Computed values

* triclinic InGa3P3As (P1), v_Ga^0 center (site 3 of 3), supercell of 32 atoms: r²SCAN average nearest-neighbor outward relaxation at the defect site -0.123 Å, max. displacement of host atoms 0.176 Å
* trigonal WMoS2Se2 (P3m1), Cl_Se center (site 1 of 4), doped with 25% chlorine: PBE+D3(BJ) lattice parameter a 3.185 Å, cell length c 25.11 Å, avg. dopant–NN distance (3 neighbors) 2.581 Å, atomic volume change ΔΩ/Ω_0 -0.794 %
* rhombohedral potassium bismuthate (R-3c), (11-20) slab, 12.1 Å thin film: GGA-PBE γ_surf 0.65 J/m2
* C15 HfNi2 (Fd-3m), Pd_Ni center, 1/16 substitution: vdW-DF-cx average DOS within approximately ±0.4 eV of the Fermi level 0.764 states/eV per atom
* germanium selenide, Al_Ge center in a sheet, doped with 12.5% aluminum: HSE (remark: doubtful) net spin magnetic moment per cell 0.000 μ_B, largest local magnetic moment (spin contribution) 0.000 μ_B
* orthorhombic W3Mo (Cmmm): revTPSS average DOS within approximately ±0.4 eV of the Fermi level 0.508 states/eV per atom
* hexagonal sodium antimonide (P6_3/mmc), Ge_Sb center, 1/6 substitution: BLYP+D3(BJ) calculated widest band gap in the vicinity of the Fermi level 0.243 eV, calculated ε(lowest unoccupied) − ε(highest occupied) 0.000 eV; vs expt.: Na3Sb (hexagonal, Na3As type, P63/mmc): band gap 1.1 eV (n-type)
* orthorhombic Zr2SiGe (Pmn2_1), (100) slab, 11.5 Å thin film: GGA-PBEsol work function Φ 3.58 eV
* hexagonal NbMo2TaS8 (P-6m2): PBE+D3(BJ) lattice parameter a 3.226 Å, cell length c 23.98 Å
* thortveitite (scandium disilicate) (C2/m), Ga_Si center, 1/6 substitution: PET-OMat-S+D3(BJ) (machine-learned potential) ΔE_sub 5.05 eV
* cubic aluminum nitride (Fm-3m), (110) slab, 4.3 Å thin film: GGA-PBE avg. NN distance r_NN 2.001 Å, geometric slab thickness excluding atomic radii 2.814 Å, separation of the closest pair of atoms 1.987 Å
* pseudobrookite-type trititanium pentoxide, (001) slab, 14.9 Å thin film: GGA-PBE work function Φ 3.00 eV
* monoclinic WCoMo2 (C2/m): GGA-PBE (remark: doubtful: it includes the strain energy of another functional's geometry) alloy formation enthalpy from the P2/m parent compounds WMo3 and WCo3 158.7 meV atom⁻¹
* tetragonal TiCuAl2 (P4/mmm), v_Cu^0 center, 32-atom host supercell, chemical potentials taken from the elemental phases: GGA-PBEsol formation energy 0.51 eV
* InGaTe2 (I222): GGA-PBE average distance from Ga to its 4 nearest neighbors 3.083 Å
* PbCdSSe (R3m), (11-20) surface, 6.0 Å film: HSE06@PBE valence band maximum below the vacuum level 5.43 eV
* tetragonal MoGeSi (I4mm), (100) slab, 11.5 Å thin film: r²SCAN work function Φ 4.75 eV
* trigonal HfNbAlC (P-3m1): GGA-PBE average DOS within approximately ±0.4 eV of the Fermi level 0.350 states/eV per atom
* tetragonal TiAl2 (I4_1/amd): EAM (force field) volume 16.6 Å3/atom; vs expt.: TiAl2 (Cmmm): volume 16.09 Å³/atom (diffraction)
* orthorhombic tantalum monoboride (Cmcm), (001) slab, 6.3 Å thin film: PET-MAD-S 1.6 (machine-learned potential) γ_surf 3.71 J/m2
* orthorhombic Ti2CoNi3Si6 (Amm2), Ni_Si^0 center (next to 2 Co, 2 Ni, 4 Si and 2 Ti), 24-atom host supercell, chemical potentials taken from the elemental phases: GGA-PBEsol formation energy 1.33 eV
* CuAu-I-type Ga2AsSb, v_Sb^0 center, supercell of 32 atoms: r²SCAN average nearest-neighbor outward relaxation at the defect site -0.478 Å, max. displacement of host atoms 0.693 Å
* triclinic Pb2SeTe (P-1), (001) slab, 14.5 Å thin film: r²SCAN avg. NN distance r_NN 2.994 Å, geometric slab thickness excluding atomic radii 13.74 Å, separation of the closest pair of atoms 2.868 Å
* trigonal WRuSi (P31m), W_Si^0 center (3-fold site), supercell of 27 atoms: GGA-PBEsol (remark: doubtful: the average over energy may be far from the value at the Fermi level itself, and can even change the other way) average DOS within approximately ±0.4 eV of the Fermi level 0.785 states/eV per atom
* HgCd2ZnO4 (P3m1), (11-20) surface, 3.5 Å film: GGA-PBEsol avg. NN distance r_NN 2.013 Å, geometric slab thickness excluding atomic radii 1.879 Å, separation of the closest pair of atoms 1.859 Å
* hexagonal Nb2MoCN2 (P-6m2), Ru_Mo center, 1/4 substitution: GGA-PBE ΔE_sub 2.79 eV
* cubic Si4GeC3 (P-43m), v_Ge^0 center, supercell of 64 atoms: r²SCAN average nearest-neighbor outward relaxation at the defect site -0.071 Å, max. displacement of host atoms 0.071 Å
* β-silicon nitride, (0001) slab, 7.2 Å thin film: non-SCC DFTB (tight binding) γ_surf 1.63 J/m2; vs expt.: Si3N4 (phase not stated): mean surface energy 1.8 J/m² (clean powder)
* rhombohedral Pt3PdBi8 (R-3): PET-OMat-S (machine-learned potential) lowest optical phonon frequency at Γ (imaginary shown as negative) 16.60 cm⁻¹
* HfNiSi (F-43m), (110) surface, 4.0 Å film: PW91 (remark: doubtful: it includes the strain energy of another functional's geometry) γ_surf 2.30 J/m2
* monoclinic magnesium cyanamide (C2/m): GGA-PBEsol harmonic mean of the directional hole effective masses 1.171 m0
* hexagonal TlGaSeTe (P6_3mc), sheet, 1-layer: DFT-LDA average DOS within approximately ±0.2 eV of the Fermi level 0.097 states/eV per atom